HSE06 predicts that tetragonal Nb₂MoGe₂ (P4/mbm) has an enthalpy of formation of -0.38 eV/atom. SevenNet-l3i5 (machine-learned potential) gives Rh21CoPt2 (Immm) an average volume per atom of 14.2 Å3/atom. PET-OMat-S (machine-learned potential) predicts that monoclinic ordered CdS₀.₂Se₀.₂Te₀.₆ (Cm) (+1.5% (001) biaxial strain) has a strain energy of 1.822 meV atom⁻¹ and a direction-averaged in-plane stress σip (positive for tension) of 0.605 GPa. AM05 gives cubic Fe₃CoN₄ (P4̄3m) (+1% (001) biaxial strain) a computed band gap of 0.00 eV. HSE06 gives Cr3MnO8 (Cm) a me* of 0.64 m_e. r2SCAN gives NbW2Ge2Si4 (Fmm2) (-0.75% uniaxial strain along [010]) an average volume per atom of 14.3 Å3/atom. In experiments on C28H22O2S4 (P21/c) at ambient pressure, the volume is 10.96 Å³/atom (173 K, diffraction). rVV10 gives monoclinic C₂₈H₂₂O₂S₄ (P2₁/c) (at 1 GPa) an average volume per atom of 9.9 Å3/atom. SOGGA gives tetragonal ordered Zr₀.₅Ti₀.₅Ir₂Cu (P4/mmm) a computed band gap of 0.00 eV. r2SCAN predicts that tetragonal GaBN₂ (P4̄m2) (under uniaxial strain of +2% in the [110] direction) (remark: doubtful: the result may have an error that comes from the set-up or the analysis) has a mh* (harmonic average over directions) of 0.542 m_e. LDA predicts that Cu2O (P42/mnm) has a density of states N(E) averaged over approximately EF ± 0.2 eV of 0.109 states/eV per atom. r2SCAN predicts that Sc2InSe (P63/mmc) has an enthalpy of formation of -1.15 eV/atom. PBEsol gives triclinic C₃₆H₃₀Te₆ (P1̄) (remark: doubtful: it includes the strain energy of another functional's geometry) an enthalpy of formation of 0.13 eV/atom. PBEsol predicts that BiSbSi2O7 (C2) has an onset of the high-absorption region (α ≥ 10/μm) of 3.744 eV, a power reflection coefficient at 589 nm of 15.02 %, an optical constant n at 589 nm of 2.265, an optical constant k at λ = 589 nm of 0.004, an optical constant n at 193 nm of 2.075 and an optical constant k at λ = 193 nm of 1.275. SevenNet-l3i5 (machine-learned potential) gives orthorhombic Hf₃Co₄Ge₄ (Immm) (remark: without LO-TO splitting) a top zone-centre optical mode of 291 cm⁻¹. PBEsol gives Cs4Te3Se (Pm) an average volume per atom of 41.4 Å3/atom. r2SCAN+D3(BJ) predicts that AlTe2 (P-1) has a computed minimum direct energy gap of 0.631 eV. PBEsol predicts that rhombohedral In₂Ga₂Al₃As₇ (R3m) (in the unit cell of In₂Ga₂Al₃P₇) has a computed minimum direct energy gap of 0.593 eV. MACE-MPA-0 (machine-learned potential) gives orthorhombic Au₄InSb₃ (Cmmm) (+0.75% (010) biaxial strain) an average volume per atom of 24.1 Å3/atom. r2SCAN+D3(BJ) predicts that triclinic C₈H₈Fe₂N₈O₄S₂ (P1̄) (at 0.5 GPa) (remark: doubtful) has a lattice parameter b of 7.384 Å and a c-axis length of 8.560 Å. B1WC gives Cd3S2Te (Cm) (P1 order) (remark: doubtful: it includes the strain energy of another functional's geometry) an energy relative to the Imm2 ordering of 11.22 meV atom⁻¹. LDA predicts that tetragonal MgScHf (I4mm) has a computed band gap of 0.00 eV. PET-OMAD-S (machine-learned potential) predicts that tetragonal ordered PbS₀.₅Se₀.₅ (P4/mmm) has an enthalpy of formation of -0.53 eV/atom. Stillinger-Weber (force field) gives Cd3ZnSe3Te (Pm) a frequency of the lowest Γ-point optical mode (negative values denote imaginary frequencies) of 69.99 cm⁻¹. r2SCAN gives tetragonal YSc₂ZnN (P4/mmm) a frequency of the lowest Γ-point optical mode (negative values denote imaginary frequencies) of 95.08 cm⁻¹.